First-principles data

When a neutral Fe-on-Nb antisite defect in Fe$_4$NbTi in F$\bar{4}$3m, No. 216 (calculated in a cell of 24 atoms) is calculated with DFT (r2SCAN) (remark: doubtful), the density of states within about 0.4 eV of the Fermi level is 0.783 states/eV per atom, the spin polarisation near the Fermi level is -4.04 %, the net spin moment of the cell is 33.74 μB and the largest spin moment on one atom is 3.195 μB.
When a neutral missing O atom (site 4 of 8) in Nb$_3$LiO$_8$ in P1, No. 1 (calculated in a cell of 36 atoms) is calculated with DFT (r2SCAN) (remark: doubtful), the largest spin moment on one atom is 0.338 μB.
We ran DFT (PBEsol) on the (11$\bar{2}$0) AgCoRu$_2$ surface in P3m1, No. 156 (5.4 Å thick film) (remark: doubtful) and found that its mean distance to the nearest neighbour is 2.463 Å, its distance between the film's outermost nuclei is 4.299 Å and its shortest distance between two atoms is 2.302 Å.
When Na2ScSbS4 in P2/m is calculated with BLYP, the calculated band gap is 1.63 eV.
When AgSc$_3$Mg$_2$ in P4/mmm, No. 123 is calculated with DFT (PBEsol), the elastic constant C33 is 68.18 GPa, the elastic constant C44 is 49.85 GPa, the Poisson's ratio (Hill average) is 0.280, the longitudinal speed of sound in a polycrystal is 5.180 km/s, the transverse speed of sound in a polycrystal is 2.862 km/s and the elastic Debye temperature is 342.0 K.
When the (010) ordered CdS$_{0.75}$Se$_{0.25}$ surface in C2/m, No. 12 (9.6 Å thick film) is calculated with DFT (PBEsol), the surface energy is 0.71 J/m².
When TaW3S2Se6 in P3m1 is calculated with DFT (LDA), the density of states within about 0.4 eV of the Fermi level is 0.204 states/eV per atom.
When the (010) CuClI surface in P$\bar{1}$, No. 2 (11.7 Å thick film) is calculated with hybrid DFT (HSE06) (remark: doubtful: the run may have ended in a false, metastable or unconverged electronic or spin state), the calculated band gap is 0.00 eV.
When a neutral missing Sb atom in Au$_2$Ca$_2$AsSb in P3m1, No. 156 (calculated in a cell of 24 atoms) is calculated with WC, the density of states within about 0.4 eV of the Fermi level is 0.148 states/eV per atom.
We ran DFT (LDA) on the (110) RhNb$_8$ surface in I4/mmm, No. 139 (20.5 Å thick film) and found that its density of states within about 0.2 eV of the Fermi level is 0.927 states/eV per atom.
We ran DFT (r2SCAN) on PbCd4Te5 in Imm2 and found that its calculated band gap is 1.55 eV.
When the (110) MnTaTi$_2$ surface in P4/mmm, No. 123 (8.4 Å thick film) is calculated with optB88-vdW, the density of states within about 0.2 eV of the Fermi level is 0.997 states/eV per atom.
We ran DFT (r2SCAN) on the (100) RhTaSi surface in Pnma, No. 62 (9.5 Å thick film) and found that its density of states within about 0.2 eV of the Fermi level is 0.355 states/eV per atom.
We ran r2SCAN+D3(BJ) on TiHfS$_2$Se$_2$ in P2/m, No. 10 and found that its mean spacing of the layers is 5.972 Å.
We ran DFT (r2SCAN) on the (110) surface of CrB-type HfAl in Cmcm (9.3 Å film) and found that its surface energy is 2.30 J/m².
We ran r2SCAN+SOC on the (11$\bar{2}$0) ordered YTe$_{0.5}$S$_{0.5}$ surface in P6$_3$/mmc, No. 194 (10.0 Å thick film) and found that its density of states within about 0.2 eV of the Fermi level is 0.600 states/eV per atom.
When the (100) ordered Cd$_{0.25}$Zn$_{0.75}$O surface in I$\bar{4}$2m, No. 121 (7.0 Å thick film) is calculated with DFT (r2SCAN), the electron affinity is 5.92 eV.
When the (10$\bar{1}$1) Fe$_6$Nb$_7$ μ phase surface (12.6 Å thick film) is calculated with DFT (PBEsol), the density of states within about 0.2 eV of the Fermi level is 1.388 states/eV per atom, the spin polarisation near the Fermi level is -14.28 % and the largest spin moment on one atom is 1.626 μB.
We ran DFT (PBEsol) on the (110) eta-Mn$_3$N$_2$ surface (4.0 Å thick film) (remark: not the ground state) and found that its work function is 4.10 eV.
Experiment gives Cu2ZnI4 (I-42m) a band gap of 3.1 eV (film, optical absorption). We ran hybrid DFT (HSE06) on the (101) surface of Cu2ZnI4 in I-42m (10.6 Å film) and found that its calculated smallest direct gap is 3.421 eV.
When the (010) Zn$_5$Co$_6$Hf surface in Cmmm, No. 65 (18.2 Å thick film) is calculated with DFT (PBEsol), the density of states within about 0.2 eV of the Fermi level is 1.144 states/eV per atom.
We ran DFT (PBEsol) on Hf$_2$ScN$_3$ in P$\bar{3}$m1, No. 164 and found that its formation energy is -2.00 eV per atom.
When the (100) surface of Ga5P2Sb3 in Imm2 (6.2 Å film) is calculated with DFT (PBEsol), the surface energy is 0.65 J/m².
When TlK$_2$AsCl$_6$ in R3, No. 146 is calculated with GW (G0W0 from PBEsol), the calculated widest gap near the Fermi level is 3.572 eV and the calculated gap between filled and empty levels is 3.572 eV.